DFT results

SG4 run on MgAgO2 [Cmmm] finished: average volume per atom = 11.0 Å3/atom
DFT (r2SCAN) run on W2Ta2C3 [C2/m] finished: lowest q = 0 optical phonon frequency ν_opt (minus sign if imaginary) = 113.6 cm^-1
HSE06+D3(BJ) run on Sn2TaSe4Te2 [P3m1] finished: average volume per atom = 24.7 Å3/atom
DFT (PBEsol) run on N3WY [No. 161], -2% strain applied along the [11-20] axis (remark: without LO-TO splitting) finished: top zone-centre optical mode = 978 cm^-1
hybrid DFT (HSE06) run on Ag2CsRbTe2 [No. 12] finished: theoretical energy gap = 1.32 eV
DFT (r2SCAN) run on AgCaH6Rh [No. 216], -0.75% strain applied along the [001] axis finished: εs = 10.6
PET-OMat-S (machine-learned potential) run on InGa4AlNSb5 [Cm] finished: polycrystalline shear modulus in the Voigt-Reuss-Hill approximation = 26.75 GPa, Young's modulus (Voigt–Reuss–Hill average) = 67.63 GPa, Voigt-Reuss-Hill Poisson ratio ν_VRH = 0.264, vL (polycrystal) = 3.972 km/s, vt (polycrystal) = 2.249 km/s, Debye temperature ΘD from the average sound velocity = 247.3 K
hybrid DFT (HSE06) run on HfN2Ti [No. 166] finished: formation energy = -1.77 eV/atom
DFT (r2SCAN) run on Ca2La2O2S3 [No. 12] finished: ρ = 3.828 g/cm^3, nearest-neighbor distance averaged over all atoms = 2.429 angstrom, a = 13.58 angstrom, lattice parameter b = 4.026 angstrom, cell length c = 9.870 angstrom, lattice angle β of the conventional cell = 128.6 °
GAM run on LiTe2Ti [No. 164] (remark: without LO-TO splitting) finished: top zone-centre optical mode = 236 cm^-1
DFT (PBEsol) run on chalcostibite CuSbS2 [Pnma] (remark: without LO-TO splitting) finished: top zone-centre optical mode = 343 cm^-1 [lab value: CuSbS2 (orthorhombic chalcostibite, Pnma): highest zone-centre phonon = 332 cm⁻¹ (film, Raman spectroscopy)]
HSE12s run on Ta3NbMo2 [P4/mmm] finished: theoretical energy gap = 0.00 eV
MACE-MPA-0 (machine-learned potential) run on V6Nb [R-3] finished: average volume per atom = 14.1 Å3/atom
DFT (r2SCAN) run on Cs3In2O6Tl [No. 12] finished: orientationally averaged electronic relative permittivity εr,∞ = 4.506, isotropically averaged refractive index n(λ → ∞) = 2.123
DSH run on BrHORb2 [No. 11], -1% strain applied along the [001] axis finished: theoretical minimum vertical band gap = 7.579 eV
vdW-DF2 run on CNRuW [No. 109] finished: average volume per atom = 11.6 Å3/atom
hybrid DFT (HSE06) run on CsLiNaS4Ta [No. 82], under 4 GPa pressure finished: theoretical minimum vertical band gap = 3.624 eV
PET-MAD-S 1.6+D3(BJ) (machine-learned potential) run on AlGa2InSe3Te [No. 8] finished: average volume per atom = 27.4 Å3/atom
r²SCAN+D3(BJ) run on nitrogen [No. 194], under 0.5 GPa pressure (remark: doubtful: two programs disagree under rVV10) finished: average volume per atom = 19.4 Å3/atom
DFT (LDA) run on barium orthogermanate [No. 40] (remark: doubtful) finished: harmonic mean of the directional hole effective masses = 2.521 m₀
hybrid DFT (HSE06) run on MgHfZn2 [Fm-3m] finished: theoretical energy gap = 0.00 eV
DFT (PBEsol) run on BiCa2Rb2Sb [No. 99], -3% strain applied along the [100] axis (remark: doubtful) finished: εs = 11.7
DFT (PBEsol) run on AuBaGeIn2 [No. 107] finished: elastic stiffness c33 = 91.18 GPa, elastic stiffness c44 = 33.76 GPa, Drude plasma energy ħω_p averaged over directions = 4.291 eV, in-plane Drude plasma frequency = 4.830 eV, c-axis Drude plasma frequency = 2.929 eV, ⟨ρλ⟩ (orientational average) = 20.86 10⁻¹⁶ Ω m²
PET-MAD-S 1.6 (machine-learned potential) run on SnHg3S4 [P-43m] finished: elastic stiffness c11 = 58.42 GPa, elastic stiffness c12 = 49.77 GPa, elastic stiffness c44 = -15.25 GPa
DFT (PBEsol) run on yttrium fluoroselenide [No. 187] finished: isotropically averaged refractive index n(λ → ∞) = 2.613
hybrid DFT (HSE06) run on K2Na2O4Sn [No. 12] finished: theoretical energy gap = 2.72 eV
DFT (PBEsol) run on GeSi2 [No. 141] finished: formation energy = 0.01 eV/atom
DFT (r2SCAN) run on beryllium oxide [No. 223], under 5 GPa pressure finished: a = 4.607 angstrom, ρ = 2.548 g/cm^3, nearest-neighbor distance averaged over all atoms = 1.629 angstrom, shortest center-to-vertex distance in the O coordination polyhedron = 1.629 angstrom, longest O bond length in the first coordination shell = 1.629 angstrom, ΔV/V0 = -2.655 % [lab value: BeO (alpha, hexagonal, P63mc) at ambient pressure: density = 3 g/cm³]
DFT (PBEsol) run on MoN2Zn [No. 194] finished: formation energy = -0.41 eV/atom
PET-OMAD-S (machine-learned potential) run on Si9Sn7 [No. 160] finished: elastic stiffness c44 = 20.15 GPa, Voigt-Reuss-Hill Poisson ratio ν_VRH = 0.320, empirical-model Hv = 3.658 GPa, vL (polycrystal) = 4.580 km/s, vt (polycrystal) = 2.357 km/s, Debye temperature ΘD from the average sound velocity = 265.9 K
hybrid DFT (HSE06) run on Lu3O6Y [No. 156], using the La3YO6 cell parameters finished: theoretical energy gap = 4.45 eV
r²SCAN+SOC run on CrNNi2Pt [No. 123] finished: electronic DOS in a window of about ±0.4 eV centered on the Fermi energy = 0.825 states/eV per atom, max. atomic spin moment ms = 2.758 Bohr magnetons, maximum absolute m_orb over all atomic sites = 0.045 Bohr magnetons